Simulation summary

We ran PBEsol on Ni8CuAu3 (P-6m2) and found that its lattice parameter a is 4.172 angstrom, its unit cell dimension c is 9.900 angstrom, its ρ is 12.51 g/cm^3, its avg. NN distance r_NN is 2.407 angstrom, its shortest center-to-vertex distance in the Cu coordination polyhedron is 2.355 angstrom and its maximum first-shell bond length around copper is 2.686 angstrom.
Experiment gives C4H6O2S2 (P-1) a = 5.291, b = 5.784, c = 10.625 Å (single crystal, 153 K, single-crystal X-ray diffraction, on the paper's own axes). When C4H6O2S2 (P-1) is calculated with HSE06+D3, the lattice parameter a is 5.291 angstrom, the unit-cell parameter b is 5.716 angstrom, the unit cell dimension c is 10.65 angstrom, the ρ is 1.642 g/cm^3 and the avg. NN distance r_NN is 1.202 angstrom.